* MnCoP [Pnma]: r2SCAN meta-GGA volume 11.3 Å³ per atom; vs experiment: volume = 11.64 Å³/atom (diffraction)
* Fe₈H [I-4m2]: r2SCAN meta-GGA formation energy 0.01 eV per atom
* Mn₂CrO₆ [P1]: r2SCAN+U largest atomic moment 2.65 μB, magnetisation 0.66 T, lead of parallel spins over the best other order -5 meV per magnetic atom
* EuAuGe [P6₃/mmc]: r2SCAN meta-GGA formation energy -0.78 eV per atom
* Sr₂InO₃Br [P4/nmm]: DD-r2SCANH with spin-orbit coupling excess of the least direct gap over the band gap by DD-r2SCANH 0.75 eV
* Ca₂Fe₃O₇ [C2/m]: r2SCAN+U formation energy -2.14 eV per atom
* RbSbS₂ [P-1]: r2SCAN+rVV10 density 3.85 g/cm³, energy above competing phases -34 meV/atom, cohesive energy 3.32 eV/atom
* Gd₂Mn₂I [P-6m2]: r2SCAN+rVV10 shear modulus 28.7 GPa, Young's modulus 71.2 GPa